DFT results

CdB2O4 (cadmium metaborate) (Cccm), +0.8% uniaxial strain along [100] / PET-OMat-S (machine-learned potential) / V/N: 9.9 A^3/atom
anti-ThCr2Si2-type Gd2BiO2 / HSE12 / density of electronic states g(E) within roughly 0.2 eV on either side of the Fermi level: 0.101 states/eV per atom / spin polarisation of the electronic states near the Fermi level: -1.55 % / maximum site-projected spin moment: 6.942 Bohr magnetons
AgTlInAlF6 (F-43m) / r²SCAN (remark: doubtful) / m_h* (harmonic average over directions): 1.880 mₑ
beta-platinum diiodide / PET-OMat-S (machine-learned potential) / ΔE_f: -0.30 eV/atom [experiment: PtI2 (phase not stated): formation enthalpy -16.7 kJ/mol (298 K)]
zinc-blende mercuric telluride, at 2 GPa / r²SCAN (remark: without LO-TO splitting) / highest Γ-point phonon frequency: 112 cm^-1 [experiment: HgTe (zinc blende, F-43m): highest zone-centre phonon 116 cm⁻¹ (film, 1.5 K, resonant Raman scattering)]
Ba2Y2Ag2S2Te3Se (Cm) / GGA-PBEsol / V/N: 27.2 A^3/atom
KYO2 (P63/mmc) / LDA / total (electronic + ionic) dielectric constant: 13.0
InNbO4 (F-43m) / r²SCAN / V/N: 29.4 A^3/atom [experiment: InNbO4 (P2/c): volume 11.96 Å³/atom (diffraction)]
Ba2Rh4Ge2AsP (Amm2) / PET-OMAD-S (machine-learned potential) / incompressibility: 76 GPa
BeMg3SeTe2S (Cm) / r²SCAN / crystallographic density D_x: 3.545 g/cc / ⟨d_NN⟩: 2.461 Å / unit cell dimension a: 15.58 Å / b: 4.197 Å / lattice parameter c: 7.252 Å / lattice angle β of the conventional cell: 117.7 deg
Fr2CuCl5 (P4/mmm) / HSE / ΔE_f: -1.22 eV/atom
TiHfCAs (P63mc), on the lattice of TiNbCAs / r²SCAN / ⟨d_NN⟩: 2.297 Å / ⟨d⟩ from the Hf site to its 3 NNs: 2.256 Å
TiPd2In (P4/mmm) / optB86b-vdW / ΔE_f: -0.56 eV/atom
Cs3CuF6 (P-1) / r²SCAN / ΔE_f: -2.55 eV/atom
Ca2PtSe (P4/mmm) / PET-MAD-S 1.6 (machine-learned potential) / Hill-averaged shear modulus G_H: 26.18 GPa / modulus of elasticity (Hill average): 66.69 GPa / C11: 87.76 GPa / C12: 47.64 GPa / C13: 17.07 GPa / C33: 103.8 GPa
CsSnTe3 (P-1) / r²SCAN / Debye temperature derived from elastic moduli: 95.53 K